Computed values

At the r2SCAN meta-GGA level, B3 beryllium telluride ((111) in-plane biaxial strain of +0.5%) shows a volume of 23 Å³/atom.
At the PET-OMat-S (machine-learned potential) level, CdCo6In2Sc3 (space group C2/m, monoclinic) shows a volume of 15 Å³/atom.
At the DFT (PBEsol) level, Bi4CaSrZn4 (space group C2/m, monoclinic) shows a volume of 28 Å³/atom.
According to MACE-MPA-0 (machine-learned potential), wurtzite cadmium sulphide (space group P6_3mc, hexagonal) (uniaxial strain ∥ [0001]: -2%) has a volume of 26 Å³/atom. In experiments on unstrained CdS (P63mc), the volume is 25.12 Å³/atom (diffraction).
At the r2SCAN meta-GGA level, fcc palladium ((111) in-plane biaxial strain of +0.75%) shows a volume of 15 Å³/atom. Experimentally, unstrained Pd (Fm-3m) has a volume of 14.75 Å³/atom (diffraction).
At the DFT (PBEsol) level, InNi5Te (space group P4/mmm, tetragonal) shows a volume of 14 Å³/atom.
According to r2SCAN meta-GGA, FeCo2In2Ga2 (space group Fmmm) (remark: doubtful) has a volume of 15 Å³/atom.
According to HSE06 hybrid DFT, Hf3Sc5In (space group Imm2) has a volume of 23 Å³/atom.
At the DFT (PBEsol) level, Au2Cu3 (space group I4/mmm, tetragonal) (at 12 GPa) shows a volume of 13 Å³/atom.
At the HSE06 hybrid DFT level, Ba2GaNi3 (space group Pmm2, orthorhombic) shows a volume of 23 Å³/atom.
At the r2SCAN-L level, AgAuCl6 (space group P312, trigonal) shows a volume of 24 Å³/atom.
At the DFT (PBEsol) level, Al2As6Ga5Sb (space group R3m, rhombohedral) (uniaxial strain ∥ [11-20]: +3%) shows a volume of 24 Å³/atom.